Within LDA, Ga2O3 (Pbcn) (+2% uniaxial strain along [001], other dimensions held) is found to have a calculated direct band gap of 2.542 eV. As measured, unstrained Ga2O3 (β, C2/m) has a smallest direct gap of 4.9 eV (ARPES).
TiGe<sub>3</sub>C<sub>4</sub> (P3m1, trigonal) (on the lattice of TiSi3C4) was studied in PBEsol, where its calculated direct band gap equals 1.451 eV.
RbTaSCl4 (C2) (+1% biaxial strain in the (010) plane) was studied in r2SCAN50, where its calculated direct band gap equals 6.380 eV.
Ti<sub>2</sub>Sn<sub>3</sub>S<sub>7</sub>Se<sub>3</sub> (P3m1, trigonal) (+1.5% uniaxial strain along [11-20], other dimensions held) was studied in revPBE0 (remark: doubtful: the cells may differ in a second way, such as a distortion that only some of them made, so their differences needn't come from the stated change), where its calculated direct band gap equals 1.696 eV.
Within r2SCAN0, Al6P3AsSb2 (P3m1) (on the lattice of Ga6P3AsSb2) is found to have a calculated direct band gap of 2.266 eV.
Within r2SCAN+rVV10, AlBN2 (Pm) (at 2.5 GPa) is found to have a calculated direct band gap of 3.679 eV.
Within TASK, MgZn3O4 (R-3m) (at 4 GPa) is found to have a calculated direct band gap of 3.312 eV. As measured, Mg0.25Zn0.75O (alloy, wurtzite, P63mc) has a band gap of 3.8 eV (film, 300 K, optical absorption).
Within MGGAC, SrPbF<sub>6</sub> (R-3, rhombohedral) (on the lattice of BaPbF6) is found to have a calculated direct band gap of 4.215 eV.
As<sub>2</sub>GeO<sub>5</sub> (Cmc2<sub>1</sub>, orthorhombic) was studied in LC-ωPBE, where its calculated direct band gap equals 9.240 eV.
ScAl3N4 (Amm2) (at 2 GPa) was studied in DD-PBE0, where its calculated direct band gap equals 4.629 eV.
Within PBEsol, hexagonal CdTe (+3% shear strain between [11-20] and [1-100]) is found to have a calculated direct band gap of 0.622 eV. In the lab, CdTe (P63mc) shows a band gap of 1.47 eV (film, UV-Vis absorption).
Li<sub>3</sub>Tl<sub>2</sub>Br<sub>5</sub> (C2/m, monoclinic) (+1% biaxial strain in the (001) plane, other dimensions held) was studied in DD-r2SCANH+SOC, where its calculated direct band gap equals 5.079 eV.